Computed values

[LDA (VWN)] AlRu4Ti5 in #123: density of states within about 0.2 eV of the Fermi level = 0.513 states/eV per atom
[EAM (force field)] Ag in Fm-3m, +1.5% biaxial strain in the (111) plane: energy relative to the unstrained cell = 4.382 meV/atom, mean in-plane stress, positive in tension = 2.621 GPa
[PBEsol+DMFT] WV3N4 in Pmm2: largest lasting moment of a d shell in the paramagnet = 0.099 μB, largest instantaneous moment of a d shell = 1.683 μB, mass enhancement of the quasiparticles = 1.204
[DFT-HSE06] Mg4Sb2O in #139, on the lattice of Mg4Bi2O: lowest optical phonon at the zone centre (negative if imaginary) = 88.08 cm⁻¹
[DFT-PBEsol] Sn4Ni2Pd in #166: bulk modulus = 113 GPa
[N12] In4GaAs5 in #8: calculated band gap = 0.00 eV [measured: In0.8Ga0.2As (alloy, zinc blende, F-43m): band gap = 0.51 eV (film, 300 K, photoluminescence)]
[LAK] YWO4 in Cmmm, -3% biaxial strain in the (001) plane: density of states within about 0.2 eV of the Fermi level = 0.407 states/eV per atom
[DFT-PBEsol] AgPdY2 in #225: density of states within about 0.2 eV of the Fermi level = 0.717 states/eV per atom, mean Fermi velocity = 5.130 10⁵ m/s, shear modulus (Hill average) = 30.20 GPa, Young's modulus (Hill average) = 81.31 GPa, elastic constant C11 = 123.0 GPa, elastic constant C12 = 70.56 GPa
[DFT-r2SCAN] Ba2As in #139: formation energy = -1.06 eV/atom
[BEEF-vdW] AlInSc4 in #187: formation energy = -0.34 eV/atom
[PET-OMAD-S (machine-learned potential)] Ni2ScSi2 in #139: elastic constant C44 = 75.30 GPa, Poisson's ratio (Hill average) = 0.335, longitudinal speed of sound in a polycrystal = 6.420 km/s, transverse speed of sound in a polycrystal = 3.197 km/s, elastic Debye temperature = 447.9 K
[DFT-HSE06] PtCuF6 in #148, -1% uniaxial strain along [0001]: largest spin moment on one atom = 0.872 μB